{"formula": "tetragonal Cs4I5Tl", "sg": "I4, #79", "xc": "HISS+SOC", "calculated VBM–CBM gap [eV]": 4.1}
{"formula": "hexagonal magnesium boronitride (Mg3BN3)", "sg": "P63/m, #176", "xc": "WC", "calculated VBM–CBM gap [eV]": 2.0}
{"formula": "monoclinic NOSb", "sg": "Cc, #9", "xc": "BEEF-vdW", "calculated VBM–CBM gap [eV]": 1.2}
{"formula": "monoclinic zirconium oxide (ZrO2)", "sg": "C2/m, #12", "xc": "LDA", "calculated VBM–CBM gap [eV]": 4.4, "experiment": "ZrO2 (phase not stated): band gap 5.6 eV"}
{"formula": "monoclinic BeCdGeO2S2", "sg": "C2, #5", "xc": "HSE06", "calculated VBM–CBM gap [eV]": 2.4}
{"formula": "tetragonal FeInRh2", "sg": "P4/mmm, #123", "case": "-4.5% uniaxial strain along [100]", "xc": "PBEsol", "calculated VBM–CBM gap [eV]": 0.0}
{"formula": "cubic MgRh2Zn", "sg": "Fm-3m, #225", "xc": "HSE06", "calculated VBM–CBM gap [eV]": 0.0}
{"formula": "HfAuAl", "sg": "F-43m", "case": "-0.5% biaxial strain in the (001) plane", "xc": "LDA", "calculated VBM–CBM gap [eV]": 0.6}
{"formula": "cubic BaLa2Se4", "sg": "Fd-3m, #227", "xc": "r²SCAN", "calculated VBM–CBM gap [eV]": 2.6}
{"formula": "rhombohedral AlCTa2", "sg": "R3m, #160", "xc": "HSE06", "calculated VBM–CBM gap [eV]": 0.0, "experiment": "AlCTa2 (211 MAX phase, P63/mmc): band gap 0 eV (a metal, no gap)"}
{"formula": "Rh2Cu", "sg": "I4/mmm", "case": "on the lattice of Au2Cu", "xc": "r²SCAN", "calculated VBM–CBM gap [eV]": 0.0}
{"formula": "orthorhombic Ag2In", "sg": "Immm, #71", "xc": "optPBE-vdW", "calculated VBM–CBM gap [eV]": 0.0}
{"formula": "orthorhombic Ba2O3Zn", "sg": "Pnma, #62", "case": "on the lattice of Sr2ZnO3", "xc": "r2SCAN50", "calculated VBM–CBM gap [eV]": 7.1}
{"formula": "tetragonal Rb2Se4TaTl", "sg": "I-42m, #121", "xc": "HSE06", "calculated VBM–CBM gap [eV]": 3.0}
{"formula": "rhombohedral Ge4SSe4Sn", "sg": "R3m, #160", "case": "+0.75% uniaxial strain along [1-100]", "xc": "HSE06", "calculated VBM–CBM gap [eV]": 0.6}
{"formula": "ramsdellite-type titanium(IV) oxide", "xc": "r²SCAN", "calculated VBM–CBM gap [eV]": 3.0, "experiment": "TiO2 (anatase, I41/amd): band gap 3.3 eV (powder, UV-vis diffuse reflectance)"}
{"formula": "trigonal Al2Ga3InP6", "sg": "P3m1, #156", "xc": "DD-r2SCANH", "calculated VBM–CBM gap [eV]": 2.0}
{"formula": "PdSi", "sg": "Pm-3m", "xc": "rev-vdW-DF2", "calculated VBM–CBM gap [eV]": 0.0, "experiment": "PdSi (B31, Pnma): band gap 0 eV (a metal, no gap)"}
{"formula": "hexagonal NiSn", "sg": "P63/mmc, #194", "xc": "HSEsol", "calculated VBM–CBM gap [eV]": 0.0}
{"formula": "trigonal CdSe2TeZn2", "sg": "P3m1, #156", "xc": "HSE06", "calculated VBM–CBM gap [eV]": 0.8}
{"formula": "β-NaFeO2-type zinc germanium dinitride", "xc": "DD-RSH-CAM", "calculated VBM–CBM gap [eV]": 3.9, "experiment": "band gap 3.2 eV"}
{"formula": "monoclinic CaMoO6Pb2", "sg": "C2/m, #12", "xc": "revTPSS", "calculated VBM–CBM gap [eV]": 1.4}
{"formula": "scheelite strontium tungsten oxide", "sg": "I41/a, #88", "case": "+1.5% uniaxial strain along [110], other dimensions held", "xc": "r²SCAN", "calculated VBM–CBM gap [eV]": 4.9}
{"formula": "trigonal HfSe2Te2Ti", "sg": "P3m1, #156", "case": "+2% biaxial strain in the (0001) plane, other dimensions held", "xc": "LDA", "calculated VBM–CBM gap [eV]": 0.0}
{"formula": "tetragonal AuLa3N3", "sg": "P4/mmm, #123", "xc": "LDA", "calculated VBM–CBM gap [eV]": 0.0}
{"formula": "Y4MoAl3", "sg": "I4/mmm", "xc": "HSE06", "calculated VBM–CBM gap [eV]": 0.0}
{"formula": "rhombohedral Cs2K2P2Zn", "sg": "R-3m, #166", "case": "+1.5% biaxial strain in the (11-20) plane, other dimensions held", "xc": "vdW-DF3-opt1", "calculated VBM–CBM gap [eV]": 0.7}
{"formula": "MgZnHg4Se4Te2", "sg": "Cm", "xc": "HSE06", "calculated VBM–CBM gap [eV]": 0.7}
{"formula": "Pb2InO3F", "sg": "P4/nmm", "xc": "HISS", "calculated VBM–CBM gap [eV]": 3.4}
{"formula": "orthorhombic C3Si2Zr", "sg": "Imm2, #44", "case": "+3% uniaxial strain along [010]", "xc": "PBEsol", "calculated VBM–CBM gap [eV]": 0.2}
{"formula": "Cu3O", "sg": "P-31m", "case": "at 6 GPa", "xc": "vdW-DF-C09", "calculated VBM–CBM gap [eV]": 0.0}
{"formula": "AuPt3", "sg": "Pmmm", "case": "on the lattice of RhPt3", "xc": "HSE06", "calculated VBM–CBM gap [eV]": 0.0}